With DFT (PBE), we obtain for Ru₃Ni (#187) (+3% biaxial strain parallel to (0001)) a wavenumber of the lowest-lying optical phonon at the Brillouin zone centre (negative if imaginary) of 123.4 cm^-1.

With PET-OMat-S (machine-learned potential), we obtain for BaPbCrNbO₆ (#216) a wavenumber of the lowest-lying optical phonon at the Brillouin zone centre (negative if imaginary) of -36.50 cm^-1.

With DFT (PBEsol), we obtain for ScInN₂ (#187) (+3.6% strain applied along the [0001] axis) a wavenumber of the lowest-lying optical phonon at the Brillouin zone centre (negative if imaginary) of -124.2 cm^-1.

Calculations on perovskite MgGeO3 (Pnma) (+1% biaxial strain in the (001) plane) with DFT (PBEsol) yield a wavenumber of the lowest-lying optical phonon at the Brillouin zone centre (negative if imaginary) of -43.03 cm^-1, a ⟨ε∞⟩ of 4.084 and a zero-frequency electronic refractive index (directional average) of 2.021. Measurements on unstrained MgGeO3 (phase not stated) find a refractive index of 1.755 (at 589 nm, middle principal value).

With DFT (PBE), we obtain for In₂SbAs (#115) (+1.5% strain applied along the [001] axis) a wavenumber of the lowest-lying optical phonon at the Brillouin zone centre (negative if imaginary) of 35.47 cm^-1.

Calculations on TaRhRu₂ (#123) with SevenNet-0 (machine-learned potential) yield a wavenumber of the lowest-lying optical phonon at the Brillouin zone centre (negative if imaginary) of 30.33 cm^-1.

Calculations on a 2D sheet of Ge₂SSe (biaxially strained in plane by +0.5%) with DFT (PBE) (remark: doubtful: it relaxed to a cell whose proportions differ from the given one's by over 8%) yield a wavenumber of the lowest-lying optical phonon at the Brillouin zone centre (negative if imaginary) of 73.88 cm^-1.

With PET-OMat-S (machine-learned potential), we obtain for wurtzite silicon carbide (-0.75% biaxial strain parallel to (0001)) a wavenumber of the lowest-lying optical phonon at the Brillouin zone centre (negative if imaginary) of 256.5 cm^-1.

With SevenNet-0 (machine-learned potential), we obtain for Al₆AsSb₅ (#156) a wavenumber of the lowest-lying optical phonon at the Brillouin zone centre (negative if imaginary) of 30.21 cm^-1.

Calculations on cubic potassium niobate with DFT (PBE) yield a wavenumber of the lowest-lying optical phonon at the Brillouin zone centre (negative if imaginary) of -239.2 cm^-1, a ⟨ε∞⟩ of 6.545, a zero-frequency electronic refractive index (directional average) of 2.558 and a refractive index difference ne − no of 0.000. Experimentally, KNbO3 (Pm-3m) has an electronic permittivity of 4.69. Experimentally, KNbO3 (Amm2) has a refractive index of 2.2912 (single crystal, at 600 nm). Experimentally, KNbO3 (orthorhombic, Amm2) has a size of the birefringence of 0.1323 (single crystal, at 1064 nm).

Calculations on hexagonal lanthana (-2.4% biaxial strain in (0001), no Poisson relaxation) with DFT (PBE) yield a wavenumber of the lowest-lying optical phonon at the Brillouin zone centre (negative if imaginary) of 104.2 cm^-1.

With PET-OMat-S (machine-learned potential), we obtain for BaCa₂Bi₂ (#164) a wavenumber of the lowest-lying optical phonon at the Brillouin zone centre (negative if imaginary) of 50.86 cm^-1.

With DFT (PBEsol), we obtain for HfZr (P-6m2) (-3% biaxial strain in the (0001) plane) a wavenumber of the lowest-lying optical phonon at the Brillouin zone centre (negative if imaginary) of 69.87 cm^-1.

With DFT (PBE), we obtain for NaSrP (#189) (+1% biaxial strain in (0001), no Poisson relaxation) a wavenumber of the lowest-lying optical phonon at the Brillouin zone centre (negative if imaginary) of 83.29 cm^-1.

Calculations on aluminum thiophosphate (AlPS₄) (#23) with DFT (LDA) (remark: doubtful: it relaxed to a cell whose proportions differ from the given one's by over 8%) yield a wavenumber of the lowest-lying optical phonon at the Brillouin zone centre (negative if imaginary) of 70.59 cm^-1.

With MACE-MPA-0 (machine-learned potential), we obtain for Pb₃Si₄C₅Ge₂ (#8) a wavenumber of the lowest-lying optical phonon at the Brillouin zone centre (negative if imaginary) of -27.53 cm^-1.